DFT results

## orthorhombic CdNa2SiO4 (space group C2221), indium incorporated on the silicon sublattice, 1-in-4 replacement
SevenNet-0 (machine-learned potential) results
ΔE_sub: 6.69 eV

## Zr2Ir (space group I4/mcm), (101) surface, 8.5 Å film
DFT-r2SCAN results
WF: 3.73 eV

## 2H-WS2 (space group P63/mmc), ultrathin sheet, 3L
PBE0@PBE results
computed VBM–CBM gap: 2.41 eV
measured: WS2 (monolayer, P63/mmc): optical gap 1.97 eV (monolayer, photoluminescence)

## rhombohedral Zr4Y3LaO14 (space group R-3m)
DFT-r2SCAN results
conduction-band effective mass: 0.78 m0

## trigonal Zr2HfN3 (space group P-3m1), lead incorporated on the zirconium sublattice, 1-in-8 replacement
DFT-PBEsol results
density of states within about 0.4 eV of the Fermi energy: 0.286 states/eV per atom

## trigonal Sn4CuPd3 (space group P-3m1), (10-10) surface, 10.7 Å thick
optB88-vdW results
density of states within about 0.2 eV of the Fermi energy: 0.397 states/eV per atom

## trigonal NbSi5C3Ge3 (space group P3m1)
DFT-PBE results
lattice parameter a: 3.469 Å
c: 18.39 Å

## orthorhombic Hg4CdTe5 (space group F222), copper incorporated on the mercury sublattice (site 1 of 2), 1-in-12 replacement
r2SCAN+rVV10 results
remark: doubtful: it includes the strain energy of another functional's geometry
ΔE_sub: 0.46 eV

## rammelsbergite (NiAs2), (100) surface, 7.0 Å thick
DFT-PBE results
WF: 4.62 eV

## trigonal Cd8S4Te3Se (space group P3m1)
PET-OMAD-S (machine-learned potential) results
cell volume per atom: 28.5 Å³ per atom

## monoclinic BiSbSe3 (space group Cc), (010) surface, 7.5 Å thick
HSE06@PBE results
conduction band minimum below the vacuum level: 3.87 eV

## NaBiSeTe (space group R3m)
PW91 results
remark: doubtful: it includes the strain energy of another functional's geometry
ΔE_f: -0.65 eV per atom